Compound  Space group  System  measured  Functional  Remark  Result
silver antimony selenide  R-3m, no. 166  -  -  LDA (VWN)  doubtful  DOS within ~0.2 eV of E_F 0.146 states/eV per atom
CoAuCu  P3m1  at 7.5 GPa  -  EAM (force field)  -  volume 13.0 Å³/atom
NbWV2S8  Imm2  -  -  r2SCAN meta-GGA  doubtful: it includes the strain energy of another functional's geometry  formation energy per atom -0.84 eV atom⁻¹
fluorite cadmium fluoride  Fm-3m, no. 225  constrained to the CaF2 lattice  unstrained CdF2 (Fm-3m): shear modulus 33 GPa, C44 21.8 GPa; unstrained CdF2 (cubic, Fm-3m): C11 184 GPa; unstrained CdF2 (fluorite, Fm-3m): C12 68 GPa (single crystal, 300 K, ultrasonic), Poisson's ratio 0.358 (295 K, Hill average of single-crystal constants, ultrasonic pulse)  SevenNet-0 (machine-learned potential)  -  modulus of rigidity (Hill average) 17.75 GPa; E_Hill 49.71 GPa; C11 142.3 GPa; C12 53.42 GPa; C44 8.53 GPa; Poisson's ratio ν_H in the Hill approximation 0.400